crystal & space group & system & method & remark & result & experiment \\
\hline
cubic strontium niobium gallium oxide (Sr2NbGaO6) & Fm-3m, no. 225 & - & DFT-PBE & - & enthalpy of formation -2.71 eV atom⁻¹ & - \\
CdNi2Cl6 & - & sheet & SCAN & - & net spin moment 0.44 μB per atom & - \\
orthorhombic magnesium zinc oxide (MgZnO2) & Pmc21, no. 26 & - & DFT-PBE & - & calculated band gap 2.03 eV & Mg0.5Zn0.5O (alloy): band gap 4.5 eV (film, metastable solid solution) \\
rhombohedral Ge2Si3 & R-3m, no. 166 & (11-20) plane strained biaxially by +4.5% & DFT (LDA) & - & mean atomic volume 21.9 Å³ per atom & - \\
GaB3N4 & Imm2 & at 3 GPa & GFN1-xTB (tight binding) & - & mean atomic volume 10.1 Å³ per atom & - \\
tetragonal PbZn2PAs & P4mm, no. 99 & - & DFT-PBEsol & - & mean atomic volume 23.1 Å³ per atom & - \\
spinel CoCr2O4 & Fd-3m & - & revTPSS & - & largest single-site spin moment (m_max) 2.747 μB & - \\
rhombohedral lead mercury gallium oxide (Pb2HgGa2O6) & R-3m, no. 166 & - & HSE06@PBE & - & calculated smallest direct gap 2.989 eV & - \\
thallium iodide (TlI) & - & free-standing 2D crystal & r2SCAN+rVV10 & - & cell parameter a 4.908 angstrom; average nearest-neighbor distance ⟨dNN⟩ 3.278 angstrom; shortest center-to-vertex distance in the Tl coordination polyhedron 3.278 angstrom; longest Tl bond length in the first coordination shell 3.480 angstrom & - \\
hexagonal NiSb & - & - & DFT-PBEsol & - & density of states N(E) averaged over approximately EF ± 0.2 eV 0.503 states/eV per atom & - \\
tetragonal iron nickel boride (FeNiB2) & I41md, no. 109 & - & MACE-MPA-0 (machine-learned potential) & - & ΔE relative to the I-4m2 configuration 26.05 meV atom⁻¹ & - \\
monoclinic InAl2GaAs3Sb & Cm, no. 8 & Cm-ordered, unlike-pair fraction 46% & DFT (r2SCAN) & - & ΔE relative to the Cm ordered structure (54% unlike pairs) 0.522 meV atom⁻¹ & - \\
orthorhombic Y-Hf-Zr compound YHf2Zr & Pmm2, no. 25 & +3.6% strain along [001], no Poisson relaxation & DFT (r2SCAN) & without LO-TO splitting & highest-frequency Γ mode without LO–TO splitting 160 cm-1 & - \\
Hf3Al3C5 & P63/mmc & -1% biaxial strain in the (10-10) plane & DFT-PBE & - & density of states N(E) averaged over approximately EF ± 0.4 eV 0.083 states/eV per atom; E_strained − E_unstrained 3.411 meV atom⁻¹; ⟨σ∥⟩ (tension positive) -4.595 GPa & - \\
monoclinic Bi2Sc4SeTe8 & Cm, no. 8 & - & r2SCAN+rVV10 & doubtful: it includes the strain energy of another functional's geometry & enthalpy of formation -1.04 eV atom⁻¹ & - \\
NbPF & P-6m2 & - & SCAN & doubtful & density of states N(E) averaged over approximately EF ± 0.2 eV 0.418 states/eV per atom & - \\
monoclinic Fe-Co-Ni compound Fe5CoNi4 & P2/m, no. 10 & - & DFT-PBEsol & - & net spin moment 1.63 μB per atom & - \\
monoclinic zirconium tantalum carbide (Zr2Ta3C5) & C2/m, no. 12 & (001) plane strained biaxially by +2.25% & DFT-PBEsol & - & cell parameter a 10.85 angstrom; b 3.273 angstrom; cell parameter along the c axis 7.804 angstrom; density ρ 10.88 g/cc; average nearest-neighbor distance ⟨dNN⟩ 2.238 angstrom; shortest center-to-vertex distance in the C coordination polyhedron 2.217 angstrom & - \\
monoclinic PtPd5Ge2Si & Pm, no. 6 & - & RPBE & doubtful: it includes the strain energy of another functional's geometry & enthalpy of formation -0.52 eV atom⁻¹ & - \\
MgHfZr2 & Pmm2 & at 8 GPa & DFT-PBE & - & density of states N(E) averaged over approximately EF ± 0.2 eV 1.032 states/eV per atom & - \\
rhombohedral silver tantalum nitride (AgTaN2) & R-3m, no. 166 & - & DFT-PBEsol & - & me* 0.63 m0 & - \\
tetragonal lutetium lead tantalum oxide (LuPb2TaO6) & P4/mmm, no. 123 & - & DFT (r2SCAN) & doubtful & direction-averaged hole mass mh (harmonic mean) 0.875 m0 & - \\
kesterite-type Cu2HgSnS4 & - & - & DFT (r2SCAN) & - & mean atomic volume 21.3 Å³ per atom & - \\
orthorhombic TaCl2I2 & Immm, no. 71 & shear strain of +4.5% between the [010] and [100] directions & r2SCAN+D3(BJ) & - & E_strained − E_unstrained 1.455 meV atom⁻¹; shear stress σs 0.335 GPa & - \\
HgZn3S2Se2 & Cm & +0.75% uniaxial strain along [100] & DFT (r2SCAN) & - & mean atomic volume 22.7 Å³ per atom & - \\
tetragonal Sb2Sr2CdFe2O8 & I4/mmm, no. 139 & - & PBE+D3(BJ) & - & net spin moment 0.36 μB per atom & - \\
monoclinic titanium platinum cobalt silicide (Ti4Pt3CoSi8) & Pm, no. 6 & - & DFT-PBE & - & mean atomic volume 15.3 Å³ per atom & - \\
tetragonal MgScTe2I & I-4m2, no. 119 & - & DFT (LDA) & without LO-TO splitting & highest-frequency Γ mode without LO–TO splitting 291 cm-1 & - \\
GaAlSb2 & Cm & +2.4% biaxial strain in the (001) plane, other dimensions held & DFT (LDA) & - & average nearest-neighbor distance ⟨dNN⟩ 2.666 angstrom; shortest center-to-vertex distance in the Sb coordination polyhedron 2.650 angstrom; longest Sb bond length in the first coordination shell 2.710 angstrom & - \\
K5Cl4I & R-3m & at 2 GPa & vdW-DF-cx & - & mean atomic volume 30.5 Å³ per atom & - \\
wurtzite BP & - & - & WC & - & mean atomic volume 11.6 Å³ per atom & BP (F-43m): volume 11.77 Å³/atom (diffraction) \\
tetragonal barium lead titanium oxide (Ba2PbTi3O9) & P4/mmm, no. 123 & - & MACE-MPA-0 (machine-learned potential) & - & enthalpy of formation -2.96 eV atom⁻¹ & - \\